With DFT (r2SCAN), we obtain for Zr<sub>11</sub>Co<sub>4</sub>Ga<sub>9</sub> (space group No. 65) a calculated band gap of 0.00 eV.
Calculations on Cs<sub>2</sub>Po<sub>2</sub>Se<sub>3</sub> (space group No. 12) with hybrid DFT (HSE06) yield a calculated band gap of 0.00 eV.
With DFT (r2SCAN), we obtain for TlCuPS<sub>3</sub> (space group No. 14) a calculated band gap of 2.37 eV.
Calculations on Cu<sub>2</sub>C<sub>5</sub>NH<sub>4</sub>SCl (space group No. 7) with hybrid DFT (HSE06) yield a calculated band gap of 2.60 eV.
With hybrid DFT (HSE06), we obtain for α-Nb<sub>3</sub>Br<sub>8</sub> a calculated band gap of 1.15 eV. As measured, Nb3Br8 (layer-dimerized low-temperature phase, R-3m) has an optical gap of 0.37 eV (single crystal, FTIR transmission spectroscopy).
With hybrid DFT (HSE06), we obtain for Ba<sub>3</sub>CaCuSi<sub>6</sub>O<sub>17</sub> (space group No. 40) a calculated band gap of 4.41 eV.
Calculations on UNa3Se4 (space group Cmmm, #65) with hybrid DFT (HSE06) yield a calculated band gap of 1.77 eV.
With hybrid DFT (HSE06), we obtain for La(SeH)<sub>2</sub>Cl (space group No. 11) a calculated band gap of 3.06 eV.
With r²SCAN+rVV10, we obtain for TlAg<sub>2</sub>SnBr<sub>8</sub> (space group No. 2) a calculated band gap of 0.19 eV.
Calculations on Zr4Ti2Sn3C3 (space group C2/c) with hybrid DFT (HSE06) yield a calculated band gap of 0.00 eV.
With hybrid DFT (HSE06), we obtain for K<sub>3</sub>Sr(CO<sub>3</sub>)(PO<sub>4</sub>) (space group No. 11) a calculated band gap of 5.95 eV.
Calculations on Cs<sub>2</sub>KAg<sub>2</sub>Br<sub>7</sub> (space group No. 139) with hybrid DFT (HSE06) yield a calculated band gap of 0.00 eV.
Calculations on CdAl<sub>3</sub>(BO<sub>3</sub>)<sub>4</sub> (space group No. 155) with DFT (r2SCAN) yield a calculated band gap of 0.00 eV.
Calculations on MgAl<sub>2</sub>GeN<sub>4</sub> (space group No. 121) with hybrid DFT (HSE06) yield a calculated band gap of 4.71 eV.
Calculations on Sr<sub>4</sub>Mn<sub>3</sub>O<sub>8</sub>Cl<sub>2</sub> (space group No. 139) with hybrid DFT (HSE06) yield a calculated band gap of 1.52 eV.
Calculations on CsGaNpBr<sub>6</sub> (space group No. 149) with hybrid DFT (HSE06) yield a calculated band gap of 1.96 eV.